Q: What does r2SCAN meta-GGA give for orthorhombic Y2PtCu (#31)?
A: The V/N is 21.8 Å^3/atom.

Task: estimate the r2SCAN+rVV10 result for Ti9Te16 (P2/m).
Answer: V/N 26.4 Å^3/atom

Q: What does r2SCAN meta-GGA give for NaGeTcO5 (C2/c)?
A: The V/N is 12.2 Å^3/atom.

Q: What does r2SCAN meta-GGA give for Tl2RuBr2F4 (P-1)?
A: The V/N is 23.9 Å^3/atom.

Task: estimate the r2SCAN+rVV10 result for K3Sc3US8 (R-3m).
Answer: V/N 24.8 Å^3/atom

Task: estimate the r2SCAN meta-GGA result for CoAl6Ge2 (P-62m).
Answer: V/N 15.8 Å^3/atom

Q: What does r2SCAN meta-GGA give for ScCu5Zn7 (Imm2)?
A: The V/N is 13.7 Å^3/atom.

Task: estimate the r2SCAN meta-GGA result for orthorhombic Ti6IrZn5 (#65).
Answer: V/N 15.1 Å^3/atom

Q: What does r2SCAN meta-GGA give for NdMn12 (I-4m2)?
A: The V/N is 16.4 Å^3/atom.
In experiments on NdMn12 (I4/mmm), the volume is 13.87 Å³/atom (diffraction).

Task: estimate the r2SCAN meta-GGA result for orthorhombic Ti2PdC (#63).
Answer: V/N 13.1 Å^3/atom

Task: estimate the r2SCAN meta-GGA result for rhombohedral Mg2Cr3VS8 (#166).
Answer: V/N 19.0 Å^3/atom

Q: What does r2SCAN meta-GGA give for Fe4IrGa (P4/mmm)?
A: The V/N is 12.6 Å^3/atom.

Task: estimate the r2SCAN meta-GGA result for orthorhombic Y6Rh5Ir (#65).
Answer: V/N 19.9 Å^3/atom

Q: What does r2SCAN meta-GGA give for monoclinic Ba3Ag2Zn4 (#12)?
A: The V/N is 28.7 Å^3/atom.

Task: estimate the r2SCAN meta-GGA result for Mg2Rh4GaSi (P4/mmm).
Answer: V/N 13.5 Å^3/atom

Q: What does r2SCAN meta-GGA give for orthorhombic K2Li3F5 (#38)?
A: The V/N is 13.0 Å^3/atom.

Q: What does r2SCAN meta-GGA give for cubic Tl4AcNp3O12 (#229)?
A: The V/N is 16.9 Å^3/atom.

Q: What does r2SCAN+rVV10 give for monoclinic La6PSe5 (#12)?
A: The V/N is 28.0 Å^3/atom.

Task: estimate the r2SCAN meta-GGA result for γ0-lithium zinc orthosilicate.
Answer: V/N 10.4 Å^3/atom

Task: estimate the r2SCAN meta-GGA result for tetragonal FePd3Al4 (#123).
Answer: V/N 13.7 Å^3/atom

Task: estimate the r2SCAN meta-GGA result for orthorhombic ScFeGe (#62).
Answer: V/N 16.3 Å^3/atom

Q: What does r2SCAN meta-GGA give for monoclinic Sc6Ge2BiTe3 (#12)?
A: The V/N is 24.4 Å^3/atom.

Q: What does r2SCAN+U give for monoclinic Rb3CuCd2F9 (#12)?
A: The V/N is 15.9 Å^3/atom.

Q: What does r2SCAN+rVV10 give for rhombohedral Rb3SrIn3I8 (#166)?
A: The V/N is 47.5 Å^3/atom.